Calculated properties

rhombohedral Sb<sub>2</sub>Te<sub>3</sub> (space group #166), under an applied pressure of 4 GPa
functional: PET-MAD-S 1.6+D3(BJ) (machine-learned potential)
remark: without LO-TO splitting
top zone-centre optical mode: 186 cm-1
experiment: Sb2Te3 (rhombohedral, R-3m) at ambient pressure: highest zone-centre phonon 165 cm⁻¹ (Raman spectroscopy)